Benchmark for (N2H5)2(C6O4Cl2) (P21/c)

Volume
- calculated, r2SCAN+rVV10: 9.14 Å³/atom
- lab: 9.45 Å³/atom (198 K, diffraction)